When orthorhombic nickel(II) selenite (NiSeO3) [#62] (ε_biax = -4.5% in the (001) plane, all other strains zero) is calculated with HSE06 (remark: not the ground state), the harmonic mean of the directional hole effective masses is 2.937 m₀, the maximum local spin moment is 1.748 μ_B, the total energy per atom referenced to zero strain is 37.10 meV atom⁻¹ and the half-trace of the in-plane stress tensor (compression negative) is -13.42 GPa. When unstrained NiSeO3 (Pnma) is measured, the ordered moment is 2.11 μB (for Ni, 2.3 K, neutron powder diffraction).
We ran r2SCAN on BaSiN2O8 [C2/m] (remark: doubtful) and found that its harmonic mean of the directional hole effective masses is 2.092 m₀.
When rhombohedral Al8PAs5Sb2 [#160] ((11-20) biaxial strain, ε = -0.5%) is calculated with PBEsol (remark: doubtful: the gap is so narrow that the bands may be inverted), the harmonic mean of the directional hole effective masses is 0.276 m₀.
We ran PBEsol on orthorhombic Cd6MgZnS6Se2 [#42] ((010) biaxial strain, ε = +1.2%) and found that its harmonic mean of the directional hole effective masses is 0.303 m₀, its total energy per atom referenced to zero strain is 1.795 meV atom⁻¹ and its half-trace of the in-plane stress tensor (compression negative) is 1.088 GPa.
We ran PBEsol on K4AuCuAsP [Cm] (at 1 GPa) (remark: doubtful) and found that its harmonic mean of the directional hole effective masses is 1.867 m₀.
When orthorhombic AgHgSI [#51] (ε_biax = +2.4% in the (001) plane, all other strains zero) is calculated with LDA, the harmonic mean of the directional hole effective masses is 1.454 m₀.
We ran PBEsol on rhombohedral Mg5PbSSe5 [#146] and found that its harmonic mean of the directional hole effective masses is 1.224 m₀, its shear modulus (VRH average) is 11.17 GPa, its VRH-averaged elastic modulus E is 30.81 GPa, its elastic modulus C11 is 61.75 GPa and its elastic modulus C12 is 42.17 GPa.
When triclinic Ag2CdZn3Ga2S8 [#1] (-1.5% [010] uniaxial strain) is calculated with PBEsol, the harmonic mean of the directional hole effective masses is 0.434 m₀, the total energy per atom referenced to zero strain is 1.102 meV atom⁻¹ and the uniaxial stress σ (positive in tension) is -1.030 GPa.
When wurtzite magnesium telluride is calculated with WC, the harmonic mean of the directional hole effective masses is 0.444 m₀.
When monoclinic SrTiN2O8 [#15] is calculated with PBEsol, the harmonic mean of the directional hole effective masses is 1.520 m₀.
We ran r2SCAN on monoclinic Sr2MnO3 [#15] (ε_biax = +2% in the (001) plane, all other strains zero) (remark: not the ground state; doubtful) and found that its harmonic mean of the directional hole effective masses is 4.062 m₀.
We ran SCAN+rVV10 on trigonal PbCd2SeTe2 [#156] (under an applied pressure of 2 GPa) and found that its harmonic mean of the directional hole effective masses is 0.325 m₀.
When orthorhombic LiAuSe [#63] is calculated with BEEF-vdW (remark: doubtful: it relaxed to a cell whose proportions differ from the given one's by over 8%), the harmonic mean of the directional hole effective masses is 1.197 m₀, the shear modulus (VRH average) is 5.90 GPa, the VRH-averaged elastic modulus E is 16.27 GPa, the polycrystalline Poisson's ratio ν (Hill average) is 0.380 and the longitudinal wave speed cL in a polycrystal is 2.241 km s⁻¹.
When cubic Sr2MgSO6 [#225] is calculated with mBJ (remark: doubtful), the harmonic mean of the directional hole effective masses is 1.408 m₀.
When monoclinic Mg3SnSi2O8 [#12] is calculated with PBEsol+U, the harmonic mean of the directional hole effective masses is 2.396 m₀.
When rhombohedral RbBrCl2 [#166] (ε_biax = +2% in the (0001) plane, all other strains zero) is calculated with rMGGAC (remark: doubtful), the harmonic mean of the directional hole effective masses is 2.850 m₀.